{"formula": "HfPd2", "sg": "I4/mmm", "xc": "DFT-PBE", "volume [Å³/atom]": 17}
{"formula": "GaInO₃", "sg": "R32", "xc": "MACE-MPA-0 (machine-learned potential)", "volume [Å³/atom]": 12, "expt.": "GaInO3 (P63/mmc): volume 11.42 Å³/atom (diffraction)"}
{"formula": "HfZrNb2W2", "sg": "Pmma", "xc": "MACE-MPA-0 (machine-learned potential)", "volume [Å³/atom]": 19}
{"formula": "C₃Hf₅N₃Zr", "sg": "Cm", "xc": "MACE-MPA-0 (machine-learned potential)", "volume [Å³/atom]": 12}
{"formula": "AlIn₂Sb₃", "sg": "P3m1", "xc": "DFT (LDA)", "volume [Å³/atom]": 31}
{"formula": "CdMg₂O₃", "sg": "R3", "xc": "DFT-PBEsol", "volume [Å³/atom]": 13}
{"formula": "MnP-type PtGe", "sg": "Pnma", "xc": "MACE-MPA-0 (machine-learned potential)", "volume [Å³/atom]": 17, "expt.": "volume 16.14 Å³/atom (diffraction)"}
{"formula": "K₅Sb₃Sr₂", "sg": "I4/mmm", "xc": "PET-MAD-S 1.6 (machine-learned potential)", "volume [Å³/atom]": 42}
{"formula": "BCV₂", "sg": "P4/mmm", "xc": "DFT-PBE", "volume [Å³/atom]": 9}
{"formula": "Mo₂NbReS₈", "sg": "Pmm2", "xc": "rev-vdW-DF2", "volume [Å³/atom]": 18}
{"formula": "Si5C2Ge3", "sg": "I-4m2", "xc": "DFT-PBEsol", "volume [Å³/atom]": 16}
{"formula": "NiSi₂Ti", "sg": "Pmn2₁", "xc": "DFT (LDA)", "volume [Å³/atom]": 12}
{"formula": "Mg3Zn2CdO6", "sg": "P31m", "xc": "DFT-r2SCAN", "volume [Å³/atom]": 12}
{"formula": "SiGeO4", "sg": "C2221", "xc": "MACE-MPA-0+D3(BJ) (machine-learned potential)", "volume [Å³/atom]": 14}
{"formula": "Au (gold)", "sg": "Fm-3m", "xc": "DFT-PBE", "volume [Å³/atom]": 18, "expt.": "volume 16.88 Å³/atom (293 K, diffraction)"}
{"formula": "ThSiO4", "sg": "I41/amd", "xc": "DFT-PBEsol", "volume [Å³/atom]": 13, "expt.": "volume 13.45 Å³/atom (diffraction)"}
{"formula": "AlGa₄InN₆", "sg": "Cm", "xc": "DFT-PBE", "volume [Å³/atom]": 12}
{"formula": "Mo₂Nb", "sg": "Fmmm", "xc": "PET-MAD-S 1.6 (machine-learned potential)", "volume [Å³/atom]": 16}
{"formula": "chalcopyrite magnesium germanium diarsenide", "xc": "DFT-PBE", "volume [Å³/atom]": 26}
{"formula": "CGeSi₂", "sg": "P-4m2", "xc": "PET-MAD-S 1.6 (machine-learned potential)", "volume [Å³/atom]": 15}
{"formula": "Al₄As₃Ga₄N₄P", "sg": "R3m", "xc": "MACE-MPA-0 (machine-learned potential)", "volume [Å³/atom]": 17}
{"formula": "thortveitite-type indium pyrosilicate", "xc": "DFT-PBEsol", "volume [Å³/atom]": 12, "expt.": "volume 11.89 Å³/atom (300 K, diffraction)"}
{"formula": "O₂SW", "sg": "P4/mmm", "xc": "PET-MAD-S 1.6 (machine-learned potential)", "volume [Å³/atom]": 17}
{"formula": "AlAsInSb", "sg": "Pm", "xc": "DFT-r2SCAN", "volume [Å³/atom]": 29}
{"formula": "CoNi2Si6", "sg": "Immm", "xc": "PET-OMat-S (machine-learned potential)", "volume [Å³/atom]": 13}
{"formula": "Al₆AsN₄P", "sg": "Cm", "xc": "MACE-MPA-0 (machine-learned potential)", "volume [Å³/atom]": 14}
{"formula": "ScInO3", "sg": "R3c", "xc": "PW91", "volume [Å³/atom]": 13}
{"formula": "Ba₆BiN₂Sb", "sg": "P-6m2", "xc": "PET-OMAD-S (machine-learned potential)", "volume [Å³/atom]": 33}
{"formula": "Cl₆Cs₂PbSn", "sg": "Fm-3m", "xc": "DFT-r2SCAN", "volume [Å³/atom]": 35}
{"formula": "Al₂BiSb", "sg": "I-42d", "xc": "PET-OMat-S+D3(BJ) (machine-learned potential)", "volume [Å³/atom]": 31}
{"formula": "AlMn₂O₆V", "sg": "R3", "xc": "PET-OMat-S (machine-learned potential)", "remark": "not the ground state", "volume [Å³/atom]": 10}
{"formula": "AsIn₂P", "sg": "R-3m", "xc": "DFT-PBEsol", "volume [Å³/atom]": 21}